According to DFT (r2SCAN), scandium tantalate [C2/c] (with the lattice vectors of LuTaO₄) has a static dielectric constant of 39.

At the DFT-PBEsol level, Fe₂Co₃Ge [P3̄m1] shows a mean density of states in a window of roughly ±0.2 eV centred on EF of 0.863 states/eV per atom, a spin polarisation of the electronic states near the Fermi level of -57.11 %, a G_Hill of 87.66 GPa, a Young's modulus (Voigt–Reuss–Hill average) of 230.5 GPa, an elastic constant C11 of 355.1 GPa and an elastic constant C12 of 135.3 GPa.

At the DFT-PBEsol level, cotunnite hafnium dioxide [Pnma] ((001) in-plane biaxial strain of -2.4%) (remark: without LO-TO splitting) shows an ω_max(Γ) of 705 cm^-1. When unstrained HfO2 (P21/c) is measured, the highest zone-centre phonon is 773 cm⁻¹ (Raman scattering).

At the hybrid DFT (HSE06) level, LuInSe2 [R3m] (remark: doubtful: it includes the strain energy of another functional's geometry) shows a ΔHf of -1.4 eV/atom.